Computed values

According to DFT-HSE06, MgZrPd₂ (#225) has a calculated energy gap of 0.00 eV.

According to HSEsol, YNiB₂ (#38) has a calculated energy gap of 0.00 eV.

At the HSEsol+SOC level, Nb₂PtPd (#123) shows a calculated energy gap of 0.00 eV.

According to r²SCAN+SOC, CsTlTeSe₄ (#8) has a calculated energy gap of 1.02 eV.

At the evGW0@r²SCAN level, monoclinic zirconia (-1.2% [010] uniaxial strain) shows a calculated energy gap of 5.52 eV. When unstrained ZrO2 (P21/c) is measured, the band gap is 5.5 eV.

According to r²SCANh, half-Heusler TiPdSn has a calculated energy gap of 0.92 eV.

According to PBEsol+DMFT, VPd₂Ni (#123) (lattice parameters set to VPd₂Au values) has a calculated energy gap of 0.00 eV.

At the HSEsol level, La₂CuPtAu₂Ge₄ (#21) shows a calculated energy gap of 0.00 eV.